{"formula": "cubic CoSe2", "sg": "Pa-3", "xc": "r2SCAN meta-GGA", "bulk modulus B0 [GPa]": 92}
{"formula": "WBO4", "sg": "I41/amd", "xc": "r2SCAN meta-GGA", "bulk modulus B0 [GPa]": 281}
{"formula": "Au4CaMn2", "sg": "I4/mmm", "xc": "r2SCAN meta-GGA", "bulk modulus B0 [GPa]": 99}
{"formula": "Nb2O3Ti", "sg": "P4/mmm", "xc": "r2SCAN meta-GGA", "bulk modulus B0 [GPa]": 250}
{"formula": "CsF5V", "sg": "Pnma", "xc": "r2SCAN+U", "bulk modulus B0 [GPa]": 21}
{"formula": "Mn7Se8", "sg": "P-4m2", "xc": "r2SCAN meta-GGA", "bulk modulus B0 [GPa]": 17}
{"formula": "Co3GaGe2", "sg": "P6/mmm", "xc": "r2SCAN meta-GGA", "bulk modulus B0 [GPa]": 146}
{"formula": "Ge2O6SrV", "sg": "C2", "xc": "r2SCAN+U", "bulk modulus B0 [GPa]": 118}
{"formula": "Ni3Fe6TeO15", "sg": "R3", "xc": "r2SCAN+U", "bulk modulus B0 [GPa]": 201}
{"formula": "As2Ba2Mn2Te5Zn4", "sg": "I-4m2", "xc": "r2SCAN+rVV10", "bulk modulus B0 [GPa]": 48}
{"formula": "Be4CN4", "sg": "P-43m", "xc": "r2SCAN meta-GGA", "bulk modulus B0 [GPa]": 260}
{"formula": "ordered Ni3Ge0.5Si0.5", "sg": "P4/mmm", "xc": "r2SCAN meta-GGA", "bulk modulus B0 [GPa]": 227}
{"formula": "CMnMo", "sg": "P2/m", "xc": "r2SCAN meta-GGA", "bulk modulus B0 [GPa]": 213}
{"formula": "La2Sn2Te", "sg": "Amm2", "xc": "r2SCAN meta-GGA", "bulk modulus B0 [GPa]": 49}
{"formula": "ClLi", "sg": "F-43m", "experiment": "ClLi (Fm-3m): bulk modulus 29.8 GPa", "xc": "r2SCAN+rVV10", "bulk modulus B0 [GPa]": 28}
{"formula": "AlBO3", "sg": "Cc", "experiment": "AlBO3 (R-3c): bulk modulus 207.2 GPa (synchrotron powder XRD in a diamond anvil cell at room temperature)", "xc": "r2SCAN meta-GGA", "bulk modulus B0 [GPa]": 235}